1. GaBAsSb (Pmm2): OFR2 ΔEf 0.10 eV per atom
2. gahnite (zinc aluminate): MACE-MPA-0 (machine-learned potential) ΔEf -2.78 eV per atom [experiment: formation enthalpy = -493.6 kcal/mol (gahnite, 298 K)]
3. SrAu2Cd (R-3m, no. 166): SevenNet-0 (machine-learned potential) ΔEf -0.59 eV per atom
4. CdBe3S2Te2 (Pm, no. 6): DFT-HSE06 ΔEf -0.69 eV per atom
5. VZn3 (Pm-3m, no. 221): DFT (LDA) (remark: doubtful: it includes the strain energy of another functional's geometry) ΔEf -0.07 eV per atom
6. Sc2Te2S (C2/c, no. 15): DFT-HSE06 ΔEf -1.60 eV per atom
7. Mg3HgS2Se2 (Pmm2, no. 25): mBEEF ΔEf -1.18 eV per atom
8. Sc3Ru2Ir (P4/mmm, no. 123): r2SCAN+rVV10 ΔEf -0.78 eV per atom
9. La2YLuO6 (P-6m2, no. 187): DFT-HSE06 ΔEf -3.42 eV per atom
10. cristobalite-type PNO (I212121, no. 24): LAK (remark: doubtful: it includes the strain energy of another functional's geometry) ΔEf -1.36 eV per atom [experiment: PNO (alloy, I-42d): formation enthalpy = -371.7 kJ/mol, or -1.284 eV/atom (298 K, high-temperature solution calorimetry in sodium molybdate melt)]
11. delta-Pd2Al3 (P-3m1): DFT-r2SCAN ΔEf -0.81 eV per atom
12. Hf3ZrCN3 (Pm-3m, no. 221): DFT (LDA) (remark: doubtful: it includes the strain energy of another functional's geometry) ΔEf -2.11 eV per atom
13. RbNaTe (P4/nmm, no. 129): SevenNet-0 (machine-learned potential) (remark: doubtful: it relaxed to a cell whose proportions differ from the given one's by over 8%) ΔEf -1.03 eV per atom
14. Cd2In3GaO8 (R-3m): vdW-DF-cx (remark: doubtful: it includes the strain energy of another functional's geometry) ΔEf -1.62 eV per atom
15. BiInS3 (R-3, no. 148): DFT-PBEsol ΔEf -0.46 eV per atom
16. Ca2BiSb2 (Immm, no. 71): DFT-r2SCAN ΔEf -0.82 eV per atom
17. Cs2KI3 (P-3m1, no. 164): DFT-PBEsol ΔEf -1.67 eV per atom
18. Sn3PbTe4 (Pm-3m, no. 221): DFT-r2SCAN ΔEf -0.32 eV per atom
19. Na3LiSe2 (P-4m2, no. 115): DFT-PBEsol ΔEf -1.06 eV per atom
20. Ba2Al4Si3As (P-4m2, no. 115): SG4 ΔEf -0.35 eV per atom
21. NbPd2Al3 (P4/mmm): DFT-HSE06 (remark: doubtful: it includes the strain energy of another functional's geometry) ΔEf -0.83 eV per atom
22. Ba2SrCa3As6 (R32, no. 155): DFT-HSE06 ΔEf -1.21 eV per atom
23. platinum diboride (Pmmn, no. 59): rSCAN ΔEf 0.21 eV per atom
24. Co5PtCu6 (P-62m, no. 189): DFT-PBEsol ΔEf 0.11 eV per atom
25. LiCu2SbS4 (I-42m, no. 121): WC ΔEf -0.46 eV per atom
26. Tl3NbSe4 (I-43m, no. 217): DFT (LDA) (remark: doubtful: it includes the strain energy of another functional's geometry) ΔEf -0.47 eV per atom
27. In3GaAlP5 (Cm, no. 8): DFT-r2SCAN ΔEf -0.47 eV per atom
28. Rb2Te5 (C2/m, no. 12): r2SCAN+SOC (remark: doubtful: it includes the strain energy of another functional's geometry) ΔEf -0.65 eV per atom
29. PtGeTe (Pmn21, no. 31): optPBE-vdW ΔEf -0.40 eV per atom
30. SrMn2NAs (Cmcm, no. 63): DFT-PBEsol ΔEf -0.66 eV per atom
31. CuHg2GaTeS3 (P1): DFT-HSE06 ΔEf -0.43 eV per atom
32. WRh2 (Cmcm, no. 63): DFT-PBEsol ΔEf -0.27 eV per atom